DFT results

1. FePtMnNi5 in P4/mmm: r²SCAN volume 11.7 Å³/atom
2. Ga3AlBN5 in R3m: TASK reciprocal of the direction-averaged inverse hole effective mass 0.606 mₑ
3. TiPtNi2 in Cmcm: GGA-PBEsol volume 12.5 Å³/atom
4. BeZnGe2As4 in I-4, -0.5% uniaxial strain along [110]: r2SCAN-L computed smallest direct gap 0.971 eV
5. WSi5C6 in P3m1: PET-OMat-S (machine-learned potential) K_0 213 GPa
6. antimony phosphate in Cmcm: HSE crystal density 4.230 g cm⁻³, average nearest-neighbor distance 1.634 Å, lattice parameter a 6.852 Å, lattice parameter b 6.653 Å, unit-cell parameter c 7.466 Å [measured: SbPO4 (P21/m): density = 4.45 g/cm³ (X-ray density)]
7. ordered PbS0.25Se0.75 in R3m: TASK effective mass of electrons 0.47 mₑ
8. silver aluminum sulfide in R-3m, uniaxially strained by -1.2% along [1-100]: GGA-PBEsol (remark: without LO-TO splitting) ω_max(Γ) 468 cm-1
9. HfTa2CN2 in I4mm: HSE12s+SOC volume 11.1 Å³/atom
10. chalcopyrite silver indium selenide in I-42d, uniaxially strained by -4.5% along [110], zero transverse strain: GAM (remark: without LO-TO splitting) ω_max(Γ) 190 cm-1 [measured: unstrained AgInSe2 (I-42d): highest zone-centre phonon = 219 cm⁻¹ (single crystal, polarised far-infrared reflectivity at room temperature)]
11. B3AlSb4 in Pm: r²SCAN crystal density 5.457 g cm⁻³, average nearest-neighbor distance 2.330 Å, lattice parameter a 6.416 Å, lattice parameter b 3.839 Å, unit-cell parameter c 6.752 Å, β (conventional cell) 90.04 °
12. WAu5 in R32: SevenNet-0 (machine-learned potential) lowest optical phonon frequency at Γ (imaginary shown as negative) 27.72 cm-1